{"formula": "SnPd3Mg", "sg": "#15", "case": "(15-1) slab", "xc": "DFT (r2SCAN)", "work function φ [eV]": 4.43}
{"formula": "Ga3O3N", "sg": "R-3m", "xc": "HSE06 with spin-orbit coupling where it matters, over all directions", "average electron effective mass [m_e]": 0.26}
{"formula": "Y2Se", "sg": "#63", "case": "(011) slab", "xc": "DFT (r2SCAN)", "work function φ [eV]": 3.07}
{"formula": "InRh2Te", "sg": "#14", "xc": "r²SCAN, from the Fermi surface", "⟨ħω_p⟩ [eV]": 2.54}
{"formula": "antiperovskite BiCa3N", "xc": "HSE06, with r²SCAN's spin-orbit correction", "computed absorber energy bandgap (E_g) in the photodiode [eV]": 0.71}
{"formula": "BiCaK", "sg": "#129", "xc": "a calculation of effective masses (r²SCAN on HSE06's structure, without spin-orbit coupling)", "avg. m_h* [m_e]": 2.32, "minimum eigenvalue of the hole effective-mass tensor [m_e]": 1.75, "largest principal effective mass of holes [m_e]": 6.82, "hole density-of-states effective mass [m_e]": 6.51, "VB1–VB2 splitting at the VBM [eV]": 0.37, "smallest separation ΔE_min to the next band for near-edge hole states [eV]": 0.09}
{"formula": "Gd4NaS5", "sg": "#71", "xc": "hybrid DFT (HSE06)", "computed band gap [eV]": 0.00}
{"formula": "Cd4MgTe5", "sg": "#119", "case": "element: Te", "xc": "r²SCAN+rVV10, harmonic", "lowest zone-center optical phonon frequency from r2SCAN (imaginary modes shown as negative) [cm^-1]": 29, "r2SCAN maximum zone-center phonon frequency without the nonanalytic correction [cm^-1]": 271, "softest cell-doubling zone-boundary phonon in r2SCAN (imaginary frequencies given as negative) [cm^-1]": 17, "phonon cutoff frequency from r2SCAN [cm^-1]": 281}
{"formula": "InScTe3", "sg": "#160", "xc": "hybrid DFT (HSE06)", "computed band gap [eV]": 1.25}
{"formula": "Sb3Se4", "sg": "#166", "xc": "optB86b-vdW", "magnetic moment [μ_B/atom]": 0.00}
{"formula": "Hf4Al3", "sg": "P6/mmm", "xc": "DFT (r2SCAN)", "atomic volume [Å³/atom]": 19.1}
{"formula": "chalcopyrite CdSiAs2", "sg": "I-42d", "case": "temperature: 300", "xc": "Boltzmann equation in PET-MAD, on a structure that the potential relaxed and DFT didn't", "MLIP-BTE fraction of phonon thermal conductivity arising from intermode tunneling at 300 K [%]": 1.38, "τ_4ph⁻¹/τ_tot⁻¹ for heat-carrying phonons at T = 300 K (machine-learned potential, Boltzmann equation) [%]": 12.2, "phonon MFP at 50% of cumulative κ_L at 300 K from the Boltzmann transport equation with an MLIP [nm]": 243.1, "300 K lattice thermal conductivity (LTC) along a from the Peierls–Boltzmann equation using a machine-learned potential [W/mK]": 8.84, "MLIP-BTE κ_l ∥ b at 300 K [W/mK]": 8.84, "lattice thermal conductivity along the c axis at 300 K (BTE, MLIP) [W/mK]": 8.29}
{"formula": "ZnCd3S4", "sg": "#215", "xc": "phonons at Γ and the response to a field (r²SCAN+rVV10)", "zero-frequency dielectric constant ε(0) given to AMSET": 8.9, "effective polar phonon frequency in energy units [meV]": 38}
{"formula": "Pb4Ag", "sg": "#68", "case": "(010) slab", "xc": "DFT (r2SCAN)", "work function φ [eV]": 3.73}
{"formula": "TiW3", "sg": "Fm-3m", "case": "(210) surface", "xc": "DFT (r2SCAN)", "surface energy [J/m2]": 3.39}
{"formula": "Hf2O", "sg": "Pnnm", "xc": "DFT (r2SCAN)", "formation enthalpy [eV atom⁻¹]": -1.88}
{"formula": "SrBa8B6N12", "sg": "#221", "xc": "DFT (r2SCAN)", "B_0 [GPa]": 68}
{"formula": "Ir3Sc3Ge2B", "sg": "#189", "xc": "DFT (r2SCAN)", "atomic volume [Å³/atom]": 15.1}
{"formula": "willemite-type zinc orthogermanate", "xc": "r²SCAN+rVV10", "atomic volume [Å³/atom]": 13.2, "measured": "volume = 13.41 Å³/atom (diffraction)"}
{"formula": "Zn(OH)2 (zinc dihydroxide)", "sg": "#19", "xc": "hybrid DFT (HSE06)", "HSE06 lattice thermal conductivity in the a direction at 300 K from the phonon BTE [W/mK]": 6.15, "phononic thermal conductivity κ_ph parallel to the crystallographic b axis at 300 K from the BTE at the HSE06 level [W/mK]": 6.14, "lattice thermal conductivity along the c axis at 300 K (BTE, HSE06) [W/mK]": 7.25, "phonon mean free path at which the normalized cumulative κ_L reaches 0.5 (BTE with HSE06, T = 300 K) [nm]": 65.9, "κ_L,avg (300 K, isotopically pure, BTE, HSE06) [W/mK]": 6.64, "τ_4ph⁻¹/τ_tot⁻¹ for heat-carrying phonons at T = 300 K (HSE06, Boltzmann equation) [%]": 15.0}
{"formula": "Cu2BaGeS4", "sg": "#152", "case": "temperature: 300, mass of: S, mass: 79.0", "xc": "Boltzmann equation in r²SCAN+rVV10, with S's mass set to 79", "off-diagonal share of the phonon thermal conductivity at 300 K from r2SCAN Boltzmann transport with one atomic species assigned a different mass [%]": 13.00, "four-phonon scattering fraction for heat-carrying modes at 300 K from the Boltzmann transport equation with r2SCAN and an altered atomic mass for one element [%]": 6.0, "Λ_50 at 300 K (phonon BTE, r2SCAN, mass of one element changed) [nm]": 54.7, "κ_ph,a (300 K, r2SCAN BTE, modified mass for one atomic species) [W/mK]": 1.81, "phonon thermal conductivity along the b axis at T = 300 K from r²SCAN Boltzmann transport calculations with the mass of one atomic species modified [W/mK]": 1.81, "phonon thermal conductivity in the c direction at 300 K from the BTE with r2SCAN force constants and one element assigned a different mass [W/mK]": 1.77}
{"formula": "Co2YB2C", "sg": "#139", "xc": "DFT-PBEsol", "shear modulus [GPa]": 74, "elastic modulus [GPa]": 199}
{"formula": "Mn3NaI8", "sg": "#166", "xc": "Boltzmann equation in r²SCAN+rVV10", "remark": "without scattering by electrons or spins; metallic, and in good metals electrons carry most of the heat; the lattice part leaves out scattering by electrons, so may be too high", "κ_ph anisotropy ratio (max/min, 300 K, r2SCAN-BTE)": 2.85, "300 K lattice thermal conductivity (LTC) in the lowest-κ direction from r2SCAN Boltzmann transport calculations [W/mK]": 0.41, "isotropic average of the lattice thermal conductivity tensor at 300 K (Boltzmann transport, r2SCAN meta-GGA) [W/mK]": 0.92}
{"formula": "Nb3YO9", "sg": "#26", "xc": "DFT (r2SCAN)", "crystal density [g/cm3]": 4.97, "E_compound − E_competing phases [meV per atom]": 61, "E_coh [eV atom⁻¹]": 6.86}
{"formula": "Ir2LaB2", "sg": "#70", "xc": "DFT (r2SCAN)", "B_0 [GPa]": 197}
{"formula": "Ga2SiSe", "sg": "I-42d", "xc": "DFT (r2SCAN)", "atomic volume [Å³/atom]": 23.1}
{"formula": "Ti4O", "sg": "#47", "xc": "anisotropic Eliashberg theory in r²SCAN", "T_c (anisotropic Eliashberg, r2SCAN) [K]": 0.4}
{"formula": "MgAl2GeN4", "sg": "I-42m", "case": "(111) surface", "xc": "DFT (r2SCAN)", "remark": "may be polar", "surface energy [J/m2]": 2.65}
{"formula": "InCo2Nd2", "sg": "#127", "case": "(201) slab", "xc": "DFT (r2SCAN)", "work function φ [eV]": 3.50}
{"formula": "orthorhombic Ag8SiS6", "xc": "DFT (r2SCAN)", "magnetic moment [μ_B/atom]": 0.00}
{"formula": "GaSc4S3", "sg": "#139", "xc": "r²SCAN, for the best-conducting or the mean polarisation", "remark": "above a zero of ε1 at 0.91 eV that is too damped to count", "lowest plasmon energy for the most conductive or the average polarisation [eV]": 12.30}
{"formula": "Al4ZnNi", "sg": "#141", "case": "(213) slab, no spin", "xc": "DFT (r2SCAN)", "surface energy [J/m2]": 1.41}